Calculated properties

| crystal | symmetry | case | method | remark | result | expt. |
|---|---|---|---|---|---|---|
| AgInGa5 | P4/mmm | -1.2% biaxial strain in the (110) plane | r2SCAN+SOC | - | density of states within about 0.2 eV of the Fermi level 0.377 states/eV per atom; energy relative to the unstrained cell 0.037 meV/atom; mean in-plane stress, positive in tension -0.277 GPa | - |
| andalusite (Al2SiO5) | - | at 4 GPa | HSE06 hybrid DFT | - | calculated smallest direct gap 6.938 eV; median energy of the optical transitions 15.50 eV | Al2SiO5 (andalusite, Pnnm) at ambient pressure: band gap 9.2 eV (300 K, normal-incidence specular reflectance) |
| BaNiCu2 | R3m | -2% biaxial strain in the (0001) plane | DFT-LDA | - | density of states within about 0.2 eV of the Fermi level 0.567 states/eV per atom; mean Fermi velocity 4.718 10⁵ m/s | - |
| tetragonal Ca2GaNbO6 | #87 | - | WC | doubtful | mean electron effective mass 2.06 electron masses | - |
| monoclinic C5FeO5 | #15 | - | HSE06+D3 | - | lattice constant a 11.72 Å; lattice constant b 6.742 Å; lattice constant c 9.312 Å; density 1.861 g/cm³; mean distance to the nearest neighbour 1.202 Å; β of the conventional cell 108.1 ° | a = 11.71, b = 6.8, c = 9.28 Å (X-ray diffraction, on the paper's own axes) |
| Sn3O4 | P21/c | +1.5% uniaxial strain along [001] | r2SCAN+rVV10 | - | lattice constant a 8.099 Å; lattice constant b 4.798 Å; lattice constant c 5.847 Å; density 6.157 g/cm³; mean distance to the nearest neighbour 2.073 Å; shortest distance from O to its first shell of neighbours 2.071 Å | - |
| AlInGa2PSb3 | P1 | P1 order with 83% unlike pairs | PET-MAD-S 1.6 (machine-learned potential) | - | longitudinal speed of sound in a polycrystal 4.200 km/s; transverse speed of sound in a polycrystal 2.355 km/s; elastic Debye temperature 256.5 K | - |
| tetragonal BeMnO2 | #122 | - | r2SCAN meta-GGA | not the ground state | formation energy -2.36 eV per atom | - |